DFT results

* trigonal ZrTiS3Se in P3m1, Cl at the Se position, 1 out of 4: DFT-HSE06 calculated gap between filled and empty levels 0.000 eV
* monoclinic InGaAl3As5 in Cm: DFT-PBEsol (remark: doubtful) static dielectric constant 14
* rhombohedral InBNP(11-20) slab in R3m, 10.2 Å thin film: DFT-PBE mean distance to the nearest neighbour 1.781 Å, distance between the film's outermost nuclei 8.592 Å, shortest distance between two atoms 1.403 Å
* trigonal MgCd3Zn2O6 in P3m1, neutral Cd antisite on the Mg site, 48-atom cell, chemical potentials of the pure elements: rVV10 (remark: doubtful: it includes the strain energy of another functional's geometry) formation energy 3.6 eV
* orthorhombic silica in Pna2_1, neutral vacant O site (site 2 of 2), 24-atom simulation cell: HSE06@PBE calculated widest gap near the Fermi level 6.985 eV, calculated gap between filled and empty levels 6.985 eV; vs experiment: undoped SiO2 (amorphous): band gap 8.9 eV (approximate)
* huebnerite manganese tungstate: PBEsol+U largest spin moment on one atom 4.569 μB; vs experiment: ordered moment 4.6 μB (for Mn, at a low temperature, by neutron powder diffraction, on a polycrystal)
* InAlPSb in Pm: PET-MAD-S 1.6 (machine-learned potential) bulk modulus 57 GPa
* monoclinic GaAl3N4 in Pm, Sc at the Al position (site 2 of 6), 1 out of 12: DFT (LDA) (remark: doubtful: it includes the strain energy of another functional's geometry) substitution energy 0.1 eV